Calculated properties

SrVF6 (R-3m) was studied in revPBE0, where its average volume per atom equals 13.5 Å³/atom. CdInGaSe2Te2 (C2) was studied in OFR2, where its average volume per atom equals 30.3 Å³/atom. Within r2SCAN meta-GGA, MgCdZn₄S₆ (P3m1, trigonal) is found to have an average volume per atom of 21.0 Å³/atom. Within PBEsol+D3(BJ), GaSn (P6̄m2, hexagonal) is found to have an average volume per atom of 21.5 Å³/atom. Measurements on BiScO3 (C2) find a volume of 13.73 Å³/atom (diffraction). Within PET-OMAD-S (machine-learned potential), bismuth scandate (BiScO₃) (R3c, rhombohedral) is found to have an average volume per atom of 13.5 Å³/atom. Within r2SCAN meta-GGA, V₂Ru₃In (P4/mmm, tetragonal) is found to have an average volume per atom of 14.5 Å³/atom. SrFeCoP2 (I-4m2) was studied in HSE12s, where its average volume per atom equals 15.9 Å³/atom. Within r2SCAN+D3(BJ)-ATM, V3Al4 (Immm) is found to have an average volume per atom of 14.2 Å³/atom. Within r2SCAN meta-GGA, MnRuAuAl (F4̄3m, cubic) is found to have an average volume per atom of 14.6 Å³/atom. Within vdW-DF3-opt2, ordered InP₀.₇₅As₀.₂₅ (P3m1, trigonal) (+1.6% uniaxial strain along [0001]) is found to have an average volume per atom of 26.9 Å³/atom. CsRbMg2Bi2 (P4mm) was studied in DFT (PBEsol), where its average volume per atom equals 36.4 Å³/atom. When AuBe (P213) is measured, the volume is 12.71 Å³/atom (diffraction). Within HSE06 hybrid DFT, FeSi-type AuBe is found to have an average volume per atom of 12.8 Å³/atom. Within r2SCAN meta-GGA, InAl3P4 (Pmm2) is found to have an average volume per atom of 21.7 Å³/atom. YLu₃Ag₂O₄ (Amm2, orthorhombic) was studied in MACE-MPA-0 (machine-learned potential), where its average volume per atom equals 17.8 Å³/atom. NbVRe2 (Fm-3m) was studied in DFT (PBEsol), where its average volume per atom equals 14.8 Å³/atom. Within BEEF-vdW, Mg₂CdSnTe₄ (P2/m, monoclinic) is found to have an average volume per atom of 29.6 Å³/atom.